Simulation summary

r2SCAN meta-GGA run on Sr2ZrRuO6 (I4/m), +1.2% biaxial strain in the (001) plane finished: volume per atom = 13.3 A^3/atom
DFT-LDA run on Rb6PAs (P-6m2) (remark: doubtful: it includes the strain energy of another functional's geometry) finished: ΔHf = -0.25 eV per atom
PW91 run on Ir finished: density of states N(E) averaged over approximately EF ± 0.2 eV = 0.892 states/eV per atom, mean Fermi speed = 8.060 10⁵ m/s
SCAN run on Re₃C (Cmcm), cell parameters taken from Re₃B finished: density of states N(E) averaged over approximately EF ± 0.2 eV = 0.405 states/eV per atom
GGA-PBE run on PdNiCuAg (Cm) finished: total magnetic moment per atom = 0.11 μ_B/atom
r2SCAN0 run on zinc-blende SnC (F-43m) finished: calculated lowest direct bandgap = 2.455 eV
GGA-PBE run on Cd₃PBi (Cmme), at p = 1 GPa (remark: doubtful) finished: density of states N(E) averaged over approximately EF ± 0.2 eV = 0.317 states/eV per atom
vdW-DF-C09 run on TaNb6N7 (R-3m) finished: density of states N(E) averaged over approximately EF ± 0.4 eV = 0.486 states/eV per atom
r2SCAN meta-GGA run on MnFe2Ge (R-3m), +3% biaxial strain in the (0001) plane finished: total magnetic moment per atom = 0.95 μ_B/atom; vs measured: unstrained MnFe2Ge (hexagonal DO19, P63/mmc): saturation moment per atom = 1.255 μB (5 K, vibrating sample magnetometry)
vdW-DF run on YPb₂NbO₆ (Amm2), cell parameters taken from LaPb₂NbO₆ finished: calculated lowest direct bandgap = 3.272 eV
vdW-DF2 run on PtCu3 (Pm-3m) finished: ΔHf = -0.15 eV per atom; vs measured: formation enthalpy = -43.19 kJ/mol (powder, direct synthesis calorimetry)
GGA-PBEsol run on Rb₂ZnCoCl₆ (P3̄m1) finished: volume per atom = 24.6 A^3/atom
DFT-LDA run on NbNiSi₄ (F222) finished: density of states N(E) averaged over approximately EF ± 0.2 eV = 0.706 states/eV per atom
GGA-PBEsol run on ordered Hg₀.₅Zn₀.₅S₀.₅Se₀.₅ (P3m1), ε_biax = +1% in the (112̄0) plane finished: out-of-plane strain normal to (112̄0) = -1.067 %
GGA-PBE run on Lu₂MoN₂O₂ (P6̄m2), at p = 2.5 GPa finished: density of states N(E) averaged over approximately EF ± 0.2 eV = 0.222 states/eV per atom, largest on-site spin moment = 0.496 Bohr magnetons
GGA-PBE run on WS2, sheet, +4% biaxial strain in its plane finished: VBM depth below vacuum = 5.49 eV
SCAN run on Ca₂Hg₃Ge (R3̄m) (remark: doubtful: it includes the strain energy of another functional's geometry) finished: ΔHf = -0.38 eV per atom
PET-OMat-S (machine-learned potential) run on Mo₂N (I4₁/amd), ε_biax = -1.5% in the (001) plane, all other strains zero finished: strain energy per atom = 12.91 meV/atom, avg. in-plane stress (+ = tension) = -12.07 GPa
MACE-MPA-0 (machine-learned potential) run on IrPt (Pm3̄m) (remark: doubtful: the cell is unstable against strain in DFT) finished: elastic tensor component C11 = 125.0 GPa, elastic tensor component C12 = 363.6 GPa, elastic tensor component C44 = 140.8 GPa
GGA-PBE run on PbGe3 (R3m), on the lattice of SnGe3 finished: density of states N(E) averaged over approximately EF ± 0.2 eV = 0.139 states/eV per atom
GGA-PBEsol run on Li2Cl3 (R-3c) finished: density of states N(E) averaged over approximately EF ± 0.2 eV = 1.108 states/eV per atom
MACE-MPA-0 (machine-learned potential) run on SnSi₂Ge₃ (Cm), ordered, space group Imm2 finished: total-energy difference E − E(ordered Cc) = -1.094 meV/atom
GGA-PBEsol run on Ti₃SnSe₈, two-dimensional crystal (remark: doubtful) finished: electron work function = 5.38 eV
GGA-PBEsol run on Co₆ZrSiGe₅ (P6mm) finished: ρ = 8.478 g/cc, mean distance to the closest neighbouring atom = 2.414 angstrom, unit-cell edge length a = 4.964 angstrom, c-axis lattice parameter = 7.674 angstrom, average of the 20 shortest interatomic distances from the Zr site = 3.005 angstrom
GGA-PBE run on IrPtSi2 (P21/m), +0.75% biaxial strain in the (001) plane finished: density of states N(E) averaged over approximately EF ± 0.2 eV = 0.140 states/eV per atom, strain energy per atom = 1.792 meV/atom, avg. in-plane stress (+ = tension) = 2.572 GPa
DFT-LDA run on TiTaAl₆ (C2/m) finished: ΔHf = -0.39 eV per atom
PBE+D3(BJ) run on WNb₃S₇Se (P3m1) finished: volume per atom = 18.7 A^3/atom
AM05 run on Mn₃Ge (P6₃/mmc) finished: ΔHf = -0.10 eV per atom
GGA-PBE run on ordered In₀.₅Al₀.₅Te (R3̄m), +2.4% [112̄0] uniaxial strain, lateral dimensions fixed finished: calculated E_gap = 0.00 eV
GGA-PBE run on ordered SnGe₀.₅Si₁.₅N₄ (Pm), +2.4% [001] uniaxial strain, lateral dimensions fixed (remark: doubtful: the cell isn't fully relaxed) finished: mh* (harmonic average over directions) = 2.661 m_0, strain energy per atom = 4.338 meV/atom, σ_uniaxial (tensile > 0) = 4.863 GPa
DFT-LDA run on TiN finished: volume per atom = 9.1 A^3/atom; vs measured: volume = 9.49 Å³/atom (diffraction)
GGA-PBEsol run on Ba2LuTaO6 (Fm-3m) (remark: without LO-TO splitting) finished: highest optical phonon frequency at Γ = 823 1/cm